{"compound": "In₂AlSbAs₂", "space_group": "I-4m2, no. 119", "system": "biaxial ε_∥ = -1%, (001) plane", "method": "DFT-PBE", "V/N [Å³ per atom]": 29.2}
{"compound": "MgCdTe2", "space_group": "P3m1", "system": "+0.75% biaxial strain in the (0001) plane", "method": "DFT (r2SCAN)", "m_e* [m_0]": 0.15}
{"compound": "Sr₂ZrHfO₆", "space_group": "Pmm2, no. 25", "method": "DFT-PBEsol", "calculated E_g [eV]": 3.55}
{"compound": "Sn3Ge4Si3", "space_group": "Cm", "method": "MACE-MPA-0 (machine-learned potential)", "formation enthalpy [eV per atom]": 0.08}
{"compound": "SnSi2Ge3", "space_group": "Cm", "system": "Cm order", "method": "DFT (r2SCAN)", "formation enthalpy [eV per atom]": 0.06}
{"compound": "FeSe", "space_group": "P63/mmc", "system": "-1.5% uniaxial strain along [1-100]", "method": "DFT (LDA)", "near-Fermi-level density of states (DOS, window half-width ≈ 0.2 eV) [states/eV per atom]": 1.121, "average band velocity magnitude at E_F [10⁵ m/s]": 2.664, "spin polarization near E_F [%]": -25.36, "largest single-site spin moment (m_max) [Bohr magnetons]": 1.510}
{"compound": "β-cristobalite SiO₂", "space_group": "Fd-3m, no. 227", "system": "biaxial ε_∥ = -2%, (110) plane", "method": "PET-OMAD-S+D3(BJ) (machine-learned potential)", "V/N [Å³ per atom]": 16.7, "expt.": "unstrained SiO2 (Fd-3m): volume = 15.04 Å³/atom (diffraction)"}
{"compound": "SiGeO₄", "space_group": "Cmmm, no. 65", "system": "using the TiGeO₄ cell parameters", "method": "GW (G0W0 from PBE)", "calculated E_g [eV]": 2.65}
{"compound": "Ba₂ZrTiO₆", "space_group": "Fm-3m, no. 225", "method": "DFT-PBEsol", "crystallographic density D_x [g/cc]": 6.217, "average nearest-neighbor distance [Å]": 2.176, "length of lattice vector a [Å]": 8.166, "minimum pair distance r_min around Ti sites [Å]": 1.983}
{"compound": "CdSiMoO₆", "space_group": "P312, no. 149", "method": "LAK", "V/N [Å³ per atom]": 11.5}
{"compound": "AlB3N2Sb2", "space_group": "Cm", "method": "DFT (r2SCAN)", "near-Fermi-level density of states (DOS, window half-width ≈ 0.2 eV) [states/eV per atom]": 0.197}
{"compound": "Hf₂Zr₄Ni₃Pt₃Ge₆", "space_group": "P-4m2, no. 115", "method": "PET-OMat-S (machine-learned potential)", "V/N [Å³ per atom]": 18.4}
{"compound": "pyrargyrite (Ag₃SbS₃)", "space_group": "R3c, no. 161", "system": "under an applied pressure of 1.5 GPa", "method": "PW91", "hole effective mass (harmonic mean over directions) [m_0]": 0.478}
{"compound": "cubic perovskite SrTaO₃", "method": "DFT-PBEsol", "calculated E_g [eV]": 0.00}
{"compound": "perovskite-type RbNbO3", "space_group": "Amm2", "system": "-1.5% biaxial strain in the (001) plane", "method": "hybrid DFT (HSE06)", "calculated smallest direct gap [eV]": 4.363}
{"compound": "wurtzite SiGe", "space_group": "P6₃mc, no. 186", "system": "biaxial ε_∥ = +3.6%, (0001) plane", "method": "DFT (LDA)", "V/N [Å³ per atom]": 21.9}